DFT results

Sc2SrO2 (space group No. 12) by r²SCAN => largest atomic magnetic moment 0.24 Bohr magnetons, saturation magnetic polarisation Js 0.00 T, absolute DOS spin polarization at EF 0.00 %, energy of the lowest non-ferromagnetic order relative to the ferromagnetic state -11 meV per magnetic atom
NiYBO4 (space group No. 11) by r²SCAN+U => largest atomic magnetic moment 1.66 Bohr magnetons, saturation magnetic polarisation Js 0.00 T, energy of the lowest non-ferromagnetic order relative to the ferromagnetic state -3 meV per magnetic atom
Ca4Lu2Mn3Al9 (space group C2), (111) surface by r²SCAN => surface energy per unit area 1.17 J m-2
perovskite MgGeO3 (space group No. 62) by HSE06 => calculated lowest direct bandgap 4.99 eV; vs expt.: MgGeO3 (Pbca): optical gap = 5.68 eV (polycrystal, 295 K, diffuse reflectance)
Co13Fe2 (space group No. 2) by r²SCAN => bulk elastic modulus 205 GPa
Mn2NbSi (space group Fm-3m), double counting: fixed, bands: pbesol, kelvin: 600 by PBEsol+DMFT at 600 K with a fixed double counting, paramagnetic => band gap of the paramagnetic state from DMFT 0.0 eV, m*/m_DFT from DMFT 1.50, coefficient of the T-linear electronic heat capacity per formula unit in DMFT 17.6 mJ/(mol K²), largest PM-state long-lived site magnetic moment along one axis calculated with DMFT 0.50 Bohr magnetons, highest DMFT-calculated instantaneous local moment along the quantization axis 1.91 Bohr magnetons
Nb2TaC2 (space group No. 166), spin polarization neglected by r²SCAN => heat of formation -0.65 eV per atom
Mn2TeCl2 (space group No. 119), (001) face by r²SCAN+rVV10 => VBM depth below vacuum 5.89 eV
AuAs2P (space group I-42d) by r²SCAN+rVV10 => heat of formation 0.15 eV per atom
Y2O3 (space group No. 146) by r²SCAN => magnetic moment 0.00 μ_B/atom
GaIn2Hf3 (space group No. 57) by r²SCAN => magnetic moment 0.00 μ_B/atom
NiHfS3 (space group R-3m) by r²SCAN+rVV10 => heat of formation -1.24 eV per atom
spinel TiGe2N4 by r²SCAN => magnetic moment 0.00 μ_B/atom
PuNi3-type Fe3Th by r²SCAN => shear modulus μ 47 GPa, tensile modulus 123 GPa
Cu2Nd2O5 (space group No. 55) by r²SCAN linear response, Monte Carlo => AFM transition temperature T_N from linear-response Jij 253 K
AlMn4Ti5 (space group No. 123) by PBEsol (remark: the magnetic order is undecided) => magnetic moment 0.12 μ_B/atom
Ti3Mn2Si3 (space group P63/mcm) by r²SCAN => heat of formation -0.66 eV per atom
MgWN2 (space group R3m) by r²SCAN => atomic volume 9.7 Å^3/atom
SnCa4O5 (space group No. 25) by r²SCAN => magnetic moment 0.00 μ_B/atom
VMgN2 (space group No. 166), spin polarization neglected by r²SCAN => ρ 4.68 g/cm3, density of states at the Fermi level 0.65 per eV per atom
Tl2Sb2TeSeS2 (space group No. 2), (201) face by r²SCAN+rVV10 => surface energy per unit area 0.26 J m-2
Sn (space group No. 115) by r²SCAN+rVV10 => calculated Eg 0.00 eV; vs expt.: Sn (α (gray tin)): band gap = 0.0 eV
Al4MoC3 (space group No. 156) by r²SCAN => ρ 4.12 g/cm3, ΔE vs. competing phases 80 meV atom⁻¹, cohesive energy per atom 5.51 eV per atom, density of states at the Fermi level 0.10 per eV per atom
V4Mn3Ga (space group Im-3m) by r²SCAN => magnetic moment 0.05 μ_B/atom
TiWN3 (space group R32) by r²SCAN => atomic volume 10.7 Å^3/atom
ZnCu2As2 (space group No. 5) by r²SCAN+rVV10 => ρ 6.36 g/cm3, ΔE vs. competing phases 56 meV atom⁻¹, cohesive energy per atom 3.28 eV per atom, density of states at the Fermi level 0.16 per eV per atom
Tl2YOsO7 (space group Cmmm) by r²SCAN => bulk elastic modulus 168 GPa
Fe2Mo3 (space group No. 83) by r²SCAN => bulk elastic modulus 198 GPa
W2Re3C5 (space group P-6m2) by r²SCAN => heat of formation 0.04 eV per atom
Nb7Sr9O24 (space group No. 148) by r²SCAN => shear modulus μ 75 GPa, tensile modulus 195 GPa
Cr3Nb2C4 (space group No. 166) by r²SCAN => heat of formation -0.24 eV per atom
ZrIn (space group P4/mmm) by r²SCAN => magnetic moment 0.00 μ_B/atom